Q: What does r2SCAN meta-GGA give for lithium tantalum sulfide (LiTaS3) in Pnma (ε_biax = +1% in the (010) plane)?
A: The V/N is 19 Å3/atom.

Task: estimate the r2SCAN+D3(BJ) result for LuSe5 in Cmcm.
Answer: V/N 27 Å3/atom

Q: What does rev-vdW-DF2 give for titanium tin platinum selenide (TiSnPtSe6) in P3m1?
A: The V/N is 23 Å3/atom.

Q: What does r2SCAN meta-GGA give for calcium palladium oxide (CaPdO3) in P6_3/mmc?
A: The V/N is 13 Å3/atom.

Task: estimate the PET-MAD-S 1.6 (machine-learned potential) result for HfTiPt3Ni3 in Fmmm (at 6 GPa).
Answer: V/N 14 Å3/atom

Task: estimate the r2SCAN meta-GGA result for B2 HfRu in Pm-3m.
Answer: V/N 17 Å3/atom
As measured, it has a volume of 16.77 Å³/atom (diffraction).

Q: What does DFT (PBEsol) give for lead hafnium niobium oxide (Pb2HfNbO6) in P4/mmm?
A: The V/N is 14 Å3/atom.

Q: What does rVV10 give for Bi2Se2Te in Pm?
A: The V/N is 32 Å3/atom.
In the lab, Bi2Se2Te (R-3m) shows a volume of 29.43 Å³/atom (diffraction).

Q: What does r2SCAN meta-GGA give for lutetium selenide (Lu6Se5) in C2/m?
A: The V/N is 23 Å3/atom.

Q: What does PET-MAD-S 1.6 (machine-learned potential) give for LaNO2Ti in I2_12_12_1 (ε_biax = +2% in the (001) plane)?
A: The V/N is 13 Å3/atom.

Q: What does HSE06 hybrid DFT give for TiTaIrNi5 intermetallic in Pmm2?
A: The V/N is 12 Å3/atom.

Q: What does r2SCAN meta-GGA give for GeMg2O4 in I-42d (ε_biax = -1.5% in the (001) plane)?
A: The V/N is 12 Å3/atom.
Experiment gives unstrained GeMg2O4 (Fd-3m) a volume of 10.01 Å³/atom (diffraction).

Q: What does HSE06 hybrid DFT give for PSe5Zr4 in C2/m (ε_biax = +1.6% in the (001) plane)?
A: The V/N is 23 Å3/atom.

Task: estimate the r2SCAN meta-GGA result for PSeV in Immm.
Answer: V/N 16 Å3/atom

Task: estimate the r2SCAN+D3(BJ)-ATM result for Br4C4S3 in P-1 (ε_biax = -1.5% in the (010) plane).
Answer: V/N 23 Å3/atom

Q: What does MACE-MPA-0 (machine-learned potential) give for RbCd4Bi3 intermetallic in P4/mmm?
A: The V/N is 34 Å3/atom.